Computed values

At the MACE-MPA-0 (machine-learned potential) level, Pt4Pd3NiSi8 (Pm) shows a lowest ω_opt(Γ) (< 0 if imaginary) of 47.77 cm^-1.

At the PBE level, TaMnSb (Pnma) shows a formation enthalpy of 0.11 eV per atom.

According to rVV10, orthorhombic palladium disulfide has a mass density of 4.765 g/cm³, an average nearest-neighbor distance ⟨d_NN⟩ of 2.203 Å, an a of 5.591 Å, a b-axis length of 5.664 Å, a cell parameter along the c axis of 7.506 Å and an average of the 4 shortest interatomic distances from the S site of 2.528 Å. As measured, PdS2 (Pbca) has a density of 4.71 g/cm³ (orthorhombic) and a = 5.46, b = 5.541, c = 7.531 Å (powder, on the paper's own axes).

According to PBE+D3(BJ), SnPtSe4 (P2/m) (remark: doubtful) has a near-Fermi-level density of states (DOS, window half-width ≈ 0.2 eV) of 0.085 states/eV per atom.

At the LDA level, TiReS2Se2 (Pm) ((001)-plane biaxial strain: -1%) shows a near-Fermi-level density of states (DOS, window half-width ≈ 0.4 eV) of 0.466 states/eV per atom.

At the PBEsol level, Mg4GeSiO8 (F-43m) (in the Mg4SnSiO8 lattice) (remark: without LO-TO splitting) shows a maximum zone-center phonon frequency (no LO-TO splitting) of 725 cm^-1.

According to GW (G0W0 from PBE), rutile GeO2 (P42/mnm) (+1.6% biaxial strain in the (001) plane) has a calculated E_gap of 4.00 eV. In experiments on unstrained GeO2 (rutile, P42/mnm), the band gap is 4.68 eV.

At the PBEsol level, ZrWTi2C4 (R-3m) ((0001)-plane biaxial strain: +1.5%) shows a calculated E_gap of 0.00 eV.

According to PBEsol, ordered Al1.5Ga0.5O3 (R3) ((0001)-plane biaxial strain: -1%) has an a of 4.784 Å, a cell parameter along the c axis of 13.20 Å, a mass density of 4.698 g/cm³, an average nearest-neighbor distance ⟨d_NN⟩ of 1.862 Å, a shortest bond length from O to its first coordination sphere of 1.857 Å and a longest O–neighbour distance in the first coordination sphere of 2.084 Å.

At the PBEsol level, rock-salt silver chloride (Fm-3m) shows an effective mass of electrons of 0.25 m_0. Measurements on it find an electron mass of 0.43 m_e.

According to revTPSS, TlSe-type TlInTe2 (I4/mcm) (on the lattice of TlInSe2) (remark: doubtful: the gap is so narrow that the bands may be crossed or inverted) has a calculated minimum direct band gap of 0.207 eV.

According to r2SCAN, HfN (P-6m2) (at 5 GPa) has a near-Fermi-level density of states (DOS, window half-width ≈ 0.2 eV) of 0.730 states/eV per atom.

At the PBEsol level, YGaN2 (P3m1) shows a calculated E_gap of 0.92 eV.

At the PBE level, cubic perovskite cesium cadmium fluoride (Pm-3m) shows a cell volume per atom of 18.9 Å³/atom.

According to SCAN, BiRuAl2O6 (R3) (under 5 GPa) has a near-Fermi-level density of states (DOS, window half-width ≈ 0.2 eV) of 0.358 states/eV per atom, a spin polarisation of the electronic states near the Fermi level of -99.94 % and a highest spin magnetic moment among all atomic sites of 0.751 μB.

At the rSCAN level, AgAuS (Cmcm) shows an effective mass of electrons of 0.12 m_0.

At the PBE level, TiVGe4 (F222) (uniaxially strained by -1.6% along [100]) shows a longest Ti–neighbour distance in the first coordination sphere of 2.862 Å and a mean transverse strain ε_trans of 0.301 %.

According to r2SCAN, fluorite-type nickel disilicide has a near-Fermi-level density of states (DOS, window half-width ≈ 0.2 eV) of 0.280 states/eV per atom and a Fermi-surface average of v_F of 7.408 10⁵ m/s.

According to HSE06, manganese(II) bromide (C2/m) has a highest spin magnetic moment among all atomic sites of 4.540 μB. In the lab, MnBr2 (CdI2 type, P-3m1) shows an ordered moment of 5 μB (for Mn).

According to rev-vdW-DF2, 2H-VTe2 (P63/mmc) has a mass density of 6.742 g/cm³, an average nearest-neighbor distance ⟨d_NN⟩ of 2.703 Å, an a of 3.589 Å, a cell parameter along the c axis of 13.52 Å and an average of the 6 shortest interatomic distances from the V site of 2.703 Å.

At the PBEsol level, cubic bismuth ferrite shows a cell volume per atom of 11.1 Å³/atom. When BiFeO3 (R3c) is measured, the volume is 12.36 Å³/atom (296 K, diffraction).

According to GW (G0W0 from PBE), cubic SrTiO3 (Pm-3m) has a calculated E_gap of 3.20 eV. In experiments on it, the band gap is 3.25 eV (perovskite, ellipsometry).

At the PBEsol+U level, Ti4InAlO2 (P-6m2) ((10-10)-plane biaxial strain: -0.8%) shows a near-Fermi-level density of states (DOS, window half-width ≈ 0.2 eV) of 0.637 states/eV per atom.

According to r2SCAN, SnSi3C2Ge2 (Pm) (+3.6% shear strain between [001] and [010]) has an energy relative to the unstrained structure of 4.274 meV per atom and a shear stress of 2.393 GPa.